{"compound": "In₃PtPd₂Ti₃", "space_group": "P6̄2m", "method": "HISS", "remark": "doubtful", "volume per atom [A^3/atom]": 17.8}
{"compound": "TlSbF₆", "space_group": "R3̄m", "system": "initially C2/m", "method": "GGA-PBEsol", "volume per atom [A^3/atom]": 16.7}
{"compound": "ScIr2In", "space_group": "Fm-3m", "method": "SCAN", "volume per atom [A^3/atom]": 16.2}
{"compound": "Zn₆Fe", "space_group": "Fm3̄m", "system": "biaxial ε_∥ = +1%, (111) plane", "method": "GGA-PBEsol", "volume per atom [A^3/atom]": 14.3}
{"compound": "Cu₁₅Pt", "space_group": "P6̄m2", "method": "HSE", "volume per atom [A^3/atom]": 12.3}
{"compound": "ZnMnSc₆N₂", "space_group": "R32", "method": "r²SCAN", "volume per atom [A^3/atom]": 17.2}
{"compound": "Ni7Zn3", "space_group": "C2/m", "method": "BEEF-vdW", "volume per atom [A^3/atom]": 11.8}
{"compound": "GaAgOS", "space_group": "P2₁/c", "method": "LDA", "volume per atom [A^3/atom]": 17.0}
{"compound": "Ni₃Ir₄Fe₂", "space_group": "C2/m", "method": "GGA-PBEsol", "remark": "not the ground state", "volume per atom [A^3/atom]": 12.2}
{"compound": "Ti", "space_group": "R3̄m", "system": "+0.8% uniaxial deformation along [11̄00]", "method": "r²SCAN", "volume per atom [A^3/atom]": 17.4, "observed": "unstrained Ti (P63/mmc): volume = 17.64 Å³/atom (diffraction)"}
{"compound": "CoSc₂As", "space_group": "Amm2", "system": "biaxial ε_∥ = -2.4%, (010) plane", "method": "MACE-MPA-0 (machine-learned potential)", "volume per atom [A^3/atom]": 17.1}
{"compound": "Zr2Ir2Cu", "space_group": "C2/c", "method": "HSE", "remark": "doubtful: it relaxed to a cell whose proportions differ from the given one's by over 8%", "volume per atom [A^3/atom]": 17.3}
{"compound": "InAg₂Ni₃", "space_group": "C2", "method": "GGA-PBEsol", "volume per atom [A^3/atom]": 13.9}
{"compound": "SnGe₃S₂TeSe", "space_group": "Cm", "system": "P = 0.5 GPa", "method": "MACE-MPA-0 (machine-learned potential)", "volume per atom [A^3/atom]": 24.4}
{"compound": "NiPd₆Fe", "space_group": "P4/mmm", "method": "GGA-PBEsol", "volume per atom [A^3/atom]": 13.8}
{"compound": "V₂ZnMgO₆", "space_group": "Amm2", "system": "parallel spin alignment", "method": "r²SCAN", "volume per atom [A^3/atom]": 13.9}
{"compound": "InCo₂", "space_group": "P6₃/mmc", "method": "PET-OMat-S (machine-learned potential)", "volume per atom [A^3/atom]": 14.1}
{"compound": "Mo₁₀Si₆C", "space_group": "P3̄1m", "method": "PET-MAD-S 1.6 (machine-learned potential)", "volume per atom [A^3/atom]": 13.7}
{"compound": "Fe4CoPd3", "space_group": "P4/mmm", "method": "r²SCAN", "volume per atom [A^3/atom]": 13.2}
{"compound": "Mn₈VW₃", "space_group": "P3m1", "system": "biaxial ε_∥ = +2.4%, (0001) plane", "method": "GGA-PBEsol", "volume per atom [A^3/atom]": 12.2}
{"compound": "ZrGe₂", "space_group": "P6₂22", "method": "rev-vdW-DF2", "volume per atom [A^3/atom]": 18.1, "observed": "ZrGe2 (Cmcm): volume = 17.78 Å³/atom (diffraction)"}
{"compound": "W₂TaHfGe₂", "space_group": "P4mm", "method": "LAK", "volume per atom [A^3/atom]": 17.2}
{"compound": "AgTa", "space_group": "Pm3̄m", "method": "OFR2", "volume per atom [A^3/atom]": 17.3}
{"compound": "ReKF₆", "space_group": "Fm3̄m", "system": "+1% uniaxial deformation along [110]", "method": "GGA-PBEsol", "volume per atom [A^3/atom]": 22.9}
{"compound": "Al₄ZrNb", "space_group": "F4̄3m", "method": "PET-OMAD-S (machine-learned potential)", "volume per atom [A^3/atom]": 16.4}
{"compound": "AuZnRbTe₂", "space_group": "Cmme", "system": "biaxial ε_∥ = +1.2%, (010) plane", "method": "CHGNet 0.3.0 (machine-learned potential)", "volume per atom [A^3/atom]": 36.0}
{"compound": "B8 MgTe", "system": "+0.5% uniaxial deformation along [11̄00]", "method": "SCAN0", "volume per atom [A^3/atom]": 25.8, "observed": "unstrained MgTe (P63mc): volume = 33.00 Å³/atom (diffraction)"}
{"compound": "SiCl4", "space_group": "I-43m", "method": "rev-vdW-DF2", "volume per atom [A^3/atom]": 32.1}
{"compound": "PtGe₂SSe₂", "space_group": "P3m1", "method": "PET-MAD-S 1.6 (machine-learned potential)", "volume per atom [A^3/atom]": 19.7}
{"compound": "RhCu₄", "space_group": "I4/m", "method": "optPBE-vdW", "volume per atom [A^3/atom]": 12.7}
{"compound": "Mg3Ga2O6", "space_group": "R3m", "method": "SevenNet-l3i5 (machine-learned potential)", "volume per atom [A^3/atom]": 11.5}
{"compound": "ScHf₂N", "space_group": "P6₃/mmc", "system": "biaxial ε_∥ = +3%, (101̄0) plane", "method": "PET-MAD-S 1.6 (machine-learned potential)", "volume per atom [A^3/atom]": 18.6}